Computed values

[r2SCAN0] Sr₂CaI₆ in C2/m: calculated energy band gap = 5.71 eV
[HSE06 hybrid DFT] PuGe₃ in Pm-3m (remark: not the ground state; doubtful): D(E) averaged from about 0.2 eV below to about 0.2 eV above E_F = 0.611 states/eV per atom, C11 = 85.87 GPa, C12 = 125.1 GPa, C44 = 54.86 GPa
[SCAN] brookite titania, +2.25% shear, axes [010] and [001]: conduction-band effective mass = 1.40 m₀ [measured: unstrained TiO2 (anatase, I41/amd): electron mass = 1 m_e (smallest effective mass, slightly oxygen-deficient)]
[r2SCAN meta-GGA] Fe₆AlGaB in P-6, non-spin-polarized: calculated energy band gap = 0.00 eV
[HSE06 hybrid DFT] rubidium germanium trichloride (RbGeCl₃) in R-3: V/N = 39.3 Å3/atom [measured: RbGeCl3 (P21/m): volume = 30.86 Å³/atom (diffraction)]
[rev-vdW-DF2] VOBr₃ in Aem2 (remark: doubtful): theoretical density = 3.291 g/cc
[MN15-L] LaPtPb2 in P4/nmm: D(E) averaged from about 0.2 eV below to about 0.2 eV above E_F = 0.381 states/eV per atom
[MACE-MPA-0 (machine-learned potential)] Ta₅RuGe₂ in P-4m2: bulk modulus B_0 = 244 GPa
[sX-LDA] C14H24Ge2 in C2/m, at 2 GPa: calculated lowest direct band-gap energy E_dir = 5.096 eV
[r2SCAN meta-GGA] Sc₅Ag₄Cd in P4/mmm: theoretical density = 6.280 g/cc, mean nearest-neighbour (NN) spacing = 2.960 Å, unit cell dimension a = 3.435 Å, lattice constant c = 17.22 Å, avg. NN distance at the Cd site (8 neighbors) = 3.062 Å
[rVV10] C₄H₅NO₄S in P-1, (001) plane strained biaxially by +1.5%: V/N = 10.1 Å3/atom [measured: unstrained C4H5NO4S (P-1): volume = 10.29 Å³/atom (150 K, diffraction)]
[PET-OMAD-S (machine-learned potential)] Mg₂BeHg₉S₆Te₆ in Cm: formation energy per atom = -0.30 eV/atom
[DFT-LDA] Zr₄N₃ in R3m (remark: doubtful: it includes the strain energy of another functional's geometry): formation energy per atom = -1.85 eV/atom
[MEAM (force field)] CrMn3 in Pm-3m (remark: without LO-TO splitting): highest Γ-point phonon frequency = 187 cm-1
[rev-vdW-DF2] ZrV2Se4Te2 in P3m1: net magnetization = 0.24 μ_B/atom
[rev-vdW-DF2] Sn₃HfS₃Se₅ in P3m1: absorption edge at α = 10 μm⁻¹ = 1.629 eV, R(589 nm) = 39.81 %, real refractive index (589 nm) = 4.078, k (589 nm) = 1.146, real refractive index (193 nm) = 1.431, k (193 nm) = 2.418